At the DFT-PBEsol level, SnSi2Ge3 (I-4m2, no. 119) shows a volume of 23 Å^3/atom. According to SCAN, ordered In0.5Ga0.5Bi (P3m1, no. 156) has an electronic density of states near the Fermi level (within about 0.2 eV) of 0.108 states/eV per atom. At the DFT (LDA) level, elemental selenium (P3121, no. 152) (+2% uniaxial strain along [11-20], other dimensions held) shows a ΔE vs. the undeformed cell of 1.202 meV/atom and a σ_uniaxial (tensile > 0) of 0.940 GPa. According to DFT-PBE, TiTaSi4 (F222, no. 22) has a distance from Ta to its farthest first-shell neighbor of 2.828 angstrom. At the PBE+D3(BJ) level, SnVS2Se2 (P-3m1) shows an electronic density of states near the Fermi level (within about 0.2 eV) of 0.264 states/eV per atom, a spin polarisation near the Fermi level of 70.88 % and a maximum atom-resolved spin moment of 1.166 μ_B. When unstrained Ge (Fd-3m) is measured, the volume is 22.63 Å³/atom (diffraction). According to DFT-r2SCAN, germanium (Ia-3, no. 206) (-1.5% biaxial strain in the (110) plane) has a volume of 21 Å^3/atom. According to PBE0, half-Heusler LuNiSb (F-43m, no. 216) (+2.4% biaxial strain in the (111) plane) has a calculated band gap of 0.8 eV. In experiments on Ga0.25Al0.75N (alloy, wurtzite, P63mc), the band gap is 5.25 eV (film, 300 K, deep-UV photoluminescence). According to r²SCAN+rVV10, ordered Ga0.25Al0.75N (Pm, no. 6) has a calculated band gap of 3.9 eV. In the lab, ThBi2 (P4/nmm) shows a volume of 31.27 Å³/atom (diffraction). At the DFT-PBEsol level, ThBi2 (P4/nmm, no. 129) shows a volume of 31 Å^3/atom. At the HSE06@PBE level, TlGaCl2Br2 (C2/m, no. 12) shows a calculated Eg (direct) of 3.043 eV. At the rev-vdW-DF2 level, LiAuTaI6 (R3) shows an electronic density of states near the Fermi level (within about 0.2 eV) of 0.645 states/eV per atom. At the HSE06@PBE level, ordered Ba0.5Sr0.5ZrO3 (P4/mmm, no. 123) (+1.8% shear strain between [100] and [001]) shows a calculated band gap of 5.0 eV. At the DFT-PBE level, Cs2LiGaCl6 (P4/mmm) shows a calculated Eg (direct) of 0.956 eV. According to SevenNet-0 (machine-learned potential), Sr2PbTiO6 (P4/mmm) has a volume of 14 Å^3/atom. At the DFT-PBEsol level, ordered Hf0.25Zr0.5Ti0.25O2 (I-42m, no. 121) (-1% biaxial strain in the (110) plane) shows a volume of 11 Å^3/atom. At the DFT-PBEsol level, Ir2NbVO8 (Pmmm, no. 47) shows a volume of 11 Å^3/atom.